Calculations on Cu1 F6 Fe1 K2 in P4/mmm, #123 with MS2 (remark: doubtful: it includes the strain energy of another functional's geometry) yield a formation energy of -2.20 eV/atom.
With MS2, we obtain for cubic perovskite BiAlO$_3$ (started as Pm-3m) a calculated lowest direct band-gap energy E$_{dir}$ of 1.935 eV.
When Al (Fm-3m) is measured, the bulk modulus is 77 GPa (approximate value). With DFT (LDA), we obtain for hcp Al in P63/mmc (started as hcp) a bulk modulus B$_0$ of 81 GPa.
With DFT (PBEsol), we obtain for Cd2WMoO8 in P2 an a of 5.025 Å, a unit-cell parameter b of 5.884 Å, a length of lattice vector c of 5.043 Å, a density of 7.046 g cm⁻³, a mean distance to the closest neighbouring atom of 1.896 Å and a lattice parameter β (conventional cell) of 91.08 °.
Calculations on Co1 Fe3 Ni5 Pd3 in Pmm2, #25 with DFT (r2SCAN) (remark: doubtful: it includes the strain energy of another functional's geometry) yield a formation energy of -0.09 eV/atom.
With WC, we obtain for Mg1 Mn1 O2 in R$\bar{3}$m, #166 (remark: not the ground state) a largest local spin magnetic moment μ$_{spin}$ of 4.434 μ_B.
Measurements on Sc2O3 (Ia-3) at ambient pressure find a highest zone-centre phonon of 669 cm⁻¹ (powder, Raman). Calculations on Sc2O3 in R-3c (at 4 GPa) with DFT (PBEsol) (remark: without LO-TO splitting) yield a highest optical phonon frequency at Γ of 655 cm-1.
Calculations on Au3Cd2 in C2/m (-0.5% uniaxial strain along [010]) with DFT (PBEsol) yield an atomic volume of 17.9 Å³/atom.
Calculations on Ba3NAs in Pm-3m with DFT (LDA) yield an atomic volume of 30.1 Å³/atom.
With MACE-MPA-0 (machine-learned potential), we obtain for La1 Nb1 O6 Sr2 in I4/m, #87 a min. optical phonon freq. at Γ (imag. as negative) of -128.6 cm-1.
Calculations on Bi2 Ni1 Zn1 in P$\bar{3}$m1, #164 with MACE-MPA-0 (machine-learned potential) yield a formation energy of -0.03 eV/atom.
Calculations on N2 Re1 Zn1 in P6$_3$/mmc, #194 with DFT (r2SCAN) yield a near-Fermi-level density of states (DOS, window half-width ≈ 0.2 eV) of 0.259 states/eV per atom.
With PET-OMat-S (machine-learned potential), we obtain for VCoNiSi3 in R3m (+2.4% uniaxial strain along [0001]) a strain energy of 4.307 meV/atom and a uniaxial stress (tension positive) of 4.329 GPa.
Calculations on Ga4Al2N3As3 in P3m1 (-3% biaxial strain in the (0001) plane) with DFT (r2SCAN) yield an out-of-plane strain normal to (0001) of 1.926 %.
Calculations on spinel Ni$_3$O$_4$ (+2% biaxial strain in the (001) plane) with DFT (r2SCAN) yield a near-Fermi-level density of states (DOS, window half-width ≈ 0.4 eV) of 0.628 states/eV per atom, a strain energy of 4.903 meV/atom and a mean in-plane stress (negative in compression) of 3.939 GPa.
Experimentally, unstrained Mg1 S1 (B1, Fm-3m) has a refractive index of 2.271 (at 589 nm). Experimentally, unstrained Mg1 S1 (rock-salt, Fm-3m) has an electronic permittivity of 5.11. With DFT (r2SCAN), we obtain for Mg1 S1 in P3m1, #156 (+1% biaxial strain in the (0001) plane) a min. optical phonon freq. at Γ (imag. as negative) of 38.15 cm-1, a mean electronic dielectric constant ε$_∞$ of 3.758, a directionally averaged long-wavelength refractive index of 1.938 and a n$_e$ − n$_o$ of 0.002.